Simulation summary

## Al₃CuLa(100) slab (I4mm), 6.5 Å thick layer
PBEsol results
remark: doubtful: it includes the strain energy of another functional's geometry
surface formation energy: 1.43 J m⁻²

## ordered Ga₀.₅Al₀.₅N(112̄0) slab (R3m), 7.9 Å thick layer
rSCAN results
electron affinity (EA): 3.72 eV

## ordered CoGe₀.₅Si₀.₅ (P2₁), neutral silicon-on-cobalt antisite defect (next to 6 Co, 3 Ge and 4 Si), supercell size: 32 atoms, reference: pure elements
PBEsol results
E_f: 3.23 eV

## Mo2SiGe (P21), (100) surface, 9.9 Å film
PBE results
electron work function: 4.26 eV

## cubic CdS(110) slab (F4̄3m), 16.7 Å thick layer
HSE06 results
calculated smallest direct gap: 2.358 eV
experiment: bulk CdS (sphalerite, F-43m): band gap = 2.42 eV (298 K)

## Ir₃Sc, film with its surfaces parallel to the (111) planes, slab thickness of about 9 Å
r2SCAN results
electron work function: 4.52 eV

## C38-type AlGeMn(100) slab, 5.8 Å thick layer
PBEsol results
net spin moment: 0.75 Bohr magnetons per atom

## Al₃As₂N (I4̄m2)
PET-OMAD-S (machine-learned potential) results
volume per atom: 17.8 Å^3/atom

## fcc K
RPBE results
volume per atom: 78.8 Å^3/atom
experiment: K (Im-3m): volume = 72.23 Å³/atom (78 K, diffraction)

## Mg2CdZn3O6 (P31m), (10-10) surface, 5.0 Å film
LDA results
remark: doubtful: it includes the strain energy of another functional's geometry
surface formation energy: 1.55 J m⁻²

## β-La
WC results
density of states within about 0.2 eV of the Fermi energy: 1.929 states/eV per atom
average band velocity magnitude at E_F: 3.948 10⁵ m/s

## beta-GaS (P63/mmc), sheet, 4 layers
PBE+D3(BJ) results
average electron effective mass: 0.50 mₑ

## Mg2CdZnO4 (R3m), (11-20) surface, 6.2 Å film
vdW-DF results
surface formation energy: 1.58 J m⁻²

## Ge₃SSe₂Sn₂Te₂ (Cm)
PBEsol results
ΔH_f: -0.23 eV atom⁻¹

## CdPb₄STe₄(112̄0) slab (R3m), 8.8 Å thick layer
r2SCAN results
surface formation energy: 0.21 J m⁻²

## Ba₃GeO₅ (I4/mcm)
HSE06@PBE results
calculated energy band gap: 4.38 eV

## CoFeTi₂ (P4/mmm)
r2SCAN results
net spin moment: 0.24 Bohr magnetons per atom

## Ga2CO (P3m1), N substituting for C, 1 in 9
PBEsol results
ΔE_sub: -2.26 eV

## β-N₄Si₃(0001) slab, 7.3 Å thick layer
PBE results
remark: doubtful: it includes the strain energy of another functional's geometry
surface formation energy: 2.71 J m⁻²
experiment: N4Si3 (phase not stated): mean surface energy = 1.8 J/m² (powder, clean, not oxidised)

## C₃GeSi₂Sn₂ (R3m)
PBE results
ΔH_f: 0.38 eV atom⁻¹

## HfLi₄O₆Zr (C2)
MACE-MPA-0 (machine-learned potential) results
volume per atom: 10.3 Å^3/atom

## CNTi₂ (P4/mmm), vanadium atom occupying a titanium lattice site (next to 4 C and 2 N), substitution level 1/16
PBE results
cell parameter a: 3.024 Å
c: 4.281 Å
mean dopant–neighbour distance over the 6 closest atoms: 2.128 Å
relative variation of the volume per atom: -0.712 %

## AgLi₂P(0001) slab (P6₃/mmc), 3.8 Å thick layer
PBEsol results
calculated smallest direct gap: 0.179 eV

## B20 GaPt(001) slab, 5.0 Å thick layer
r2SCAN results
density of states within about 0.2 eV of the Fermi energy: 0.427 states/eV per atom

## ordered Al₀.₂₅Ga₀.₇₅N (Pm3̄m)
PBEsol results
highest Γ-point phonon frequency of the simulation cell: 605.0 cm-1
mixing energy relative to AlN and GaN in the Fm3̄m structure: 25.55 meV per atom

## ordered Mg₀.₆Zn₀.₄O (R3̄m), neutral magnesium vacancy (site 1 of 2), supercell size: 40 atoms, reference: pure elements
LDA results
remark: doubtful: it includes the strain energy of another functional's geometry
E_f: 8.05 eV

## ZrCl4 (P2/c)
LDA results
volume per atom: 24.8 Å^3/atom
experiment: volume = 27.82 Å³/atom (diffraction)

## Cr2Se3 (R-3), neutral O interstitial, 30-atom cell
LDA results
spin polarisation near the Fermi level: 12.53 %
net magnetic moment of the simulation cell (spin only): 0.123 μ_B
maximum spin magnetic moment on a single atom: 2.965 μ_B

## As₂GaLiNa₂(110) slab (Cmce), 9.2 Å thick layer
LDA results
remark: doubtful: it includes the strain energy of another functional's geometry
surface formation energy: 0.65 J m⁻²

## A15 Nb₃Pt (Pm3̄n)
LDA results
density of states within about 0.4 eV of the Fermi energy: 1.116 states/eV per atom

## ScAlPAs (Pmn21), (100) surface, 6.1 Å film
PBEsol results
calculated energy band gap: 0.83 eV

## antifluorite Li₂Se, chlorine atom occupying a selenium lattice site, substitution level 1/16
LDA results
remark: doubtful
net magnetic moment of the simulation cell (spin only): 0.000 μ_B
maximum spin magnetic moment on a single atom: 0.000 μ_B